Task: estimate the GFN1-xTB (tight binding) result for ordered W0.25Mo0.75S2 (space group No. 25) (ε_biax = +1% in the (010) plane) (remark: doubtful: it relaxed to a cell whose proportions differ from the given one's by over 8%).
Answer: electron effective mass 0.80 m0

Q: What does GGA-PBEsol give for Y2AlBN4 (space group No. 6)?
A: The cell volume per atom is 11.1 Å^3/atom.

Task: estimate the PET-MAD-S 1.6+D3(BJ) (machine-learned potential) result for trigonal Te (space group P3121).
Answer: cell volume per atom 34.9 Å^3/atom
Experiment gives it a volume of 34.00 Å³/atom (diffraction).

Q: What does PET-OMAD-S+D3(BJ) (machine-learned potential) give for ordered InAs0.5Sb0.5 (space group No. 115)?
A: The E_form is -0.04 eV per atom.

Task: estimate the DFT-LDA result for ordered TiGa0.5Al0.5 (space group No. 47) (ε_biax = -2% in the (001) plane).
Answer: DOS within ~0.2 eV of E_F 0.831 states/eV per atom

Q: What does CHGNet 0.3.0 (machine-learned potential) give for ordered Ge0.5Si0.5O2 (space group No. 109) (ε_biax = +1% in the (001) plane)?
A: The E_strain is 1.958 meV/atom and the average of the two in-plane principal stresses (tension taken as positive) is 3.466 GPa.

Task: estimate the r2SCAN meta-GGA result for HfZrNb2N4 (space group Pmm2) (-2% biaxial strain in the (001) plane).
Answer: maximum first-shell Nb–neighbour separation r_max 2.252 Å and (001) out-of-plane strain 1.229 %

Task: estimate the GGA-PBEsol result for tetragonal GeO2 (uniaxial [001] strain of -1%).
Answer: frequency of the lowest Γ-point optical mode (negative values denote imaginary frequencies) 144.5 cm⁻¹

Task: estimate the GGA-PBEsol result for TiHf2NbC4 (space group No. 12) (ε_biax = -0.8% in the (100) plane).
Answer: DOS within ~0.2 eV of E_F 0.231 states/eV per atom, E_strain 2.652 meV/atom and average of the two in-plane principal stresses (tension taken as positive) -4.748 GPa

Q: What does BLYP give for ordered PbS0.5Se0.5 (space group No. 123) (uniaxial [001] strain of +2%)?
A: The cell volume per atom is 30.9 Å^3/atom.

Q: What does MACE-MPA-0 (machine-learned potential) give for Mg3FeSi2O8 (space group No. 26) (under biaxial strain of +2% in the (001) plane, other dimensions fixed)?
A: The E_strain is 8.225 meV/atom and the average of the two in-plane principal stresses (tension taken as positive) is 5.754 GPa.

Q: What does GGA-PBEsol give for Y2ScInN4 (space group C2/m) (+1.2% uniaxial strain along [001])?
A: The cell volume per atom is 13.2 Å^3/atom.